Computed values

| compound | space group | system | lab value | functional | remark | result |
|---|---|---|---|---|---|---|
| Bi12GeO20 | I23 | - | static permittivity 38 (298 K, clamped) | revPBE+D3 | - | static εr 32.6 |
| B2 ScIr | Pm-3m, No. 221 | - | - | revPBE | - | magnetic moment per atom 0.00 Bohr magnetons per atom |
| cubic lithium zinc germanide (Li2ZnGe) | F-43m, No. 216 | - | volume 14.28 Å³/atom (diffraction) | rVV10 | - | volume per atom 15.0 A^3/atom |
| monoclinic K3SmAs2S8 | C2/c, No. 15 | - | band gap 2.2 eV (UV/vis/NIR spectroscopy) | HSE06+D3 | 4f levels left out | computed smallest valence-to-conduction band separation at the same k-point 2.91 eV |
| hexagonal zirconium chloride (ZrCl3) | P63/mcm, No. 193 | - | ZrCl3 (phase not stated): formation enthalpy -179 kcal/mol (single crystal, 298.15 K) | PBE | - | enthalpy of formation -1.81 eV atom⁻¹ |
| monoclinic W-Al compound WAl4 | Cm, No. 8 | - | - | BLYP | - | volume per atom 16.9 A^3/atom |
| KGaSnSe4 | I222 | - | - | optB86b-vdW | - | volume per atom 30.5 A^3/atom |
| thortveitite-type Mn2P2O7 | - | lattice parameters and atomic positions from r2SCAN+D3 | - | HSE06 | on the structure from r²SCAN+D3 | electronic contribution to the dielectric constant 2.92 |
| zinc selenide (ZnSe) | - | using the r²SCAN-relaxed structure | electronic permittivity 5.7 | HSE06 | on the structure from r²SCAN | electronic contribution to the dielectric constant 6.03 |
| L21 Ni2VGa | - | - | - | r²SCANh | - | spin magnetic moment of Ni 0.06 Bohr magnetons; spin magnetic moment of V 0.84 Bohr magnetons |
| orthorhombic Bi2ZnB2O7 | Pba2, No. 32 | - | - | PBE0 | - | enthalpy of formation -1.83 eV atom⁻¹ |
| barite-type BaCrO4 | - | - | volume 15.38 Å³/atom (diffraction) | HSEsol | - | volume per atom 14.9 A^3/atom |
| Y5Sn3 | P63/mcm | - | formation enthalpy -582.4 kJ/mol (calorimetry) | PBE0 | - | enthalpy of formation -0.88 eV atom⁻¹ |
| Mn3Ta2O8 | I41/a | - | - | BLYP | - | spin magnetic moment of Mn 4.09 Bohr magnetons |
| hexagonal Ba4Ge3S9Cl2 | P63, No. 173 | - | - | HSE06+D3 | - | enthalpy of formation -1.62 eV atom⁻¹ |
| chalcopyrite AgAlS2 | I-42d, No. 122 | - | band gap 3.13 eV (single crystal, room-temperature gap) | OFR2 | - | computed smallest valence-to-conduction band separation at the same k-point 2.06 eV |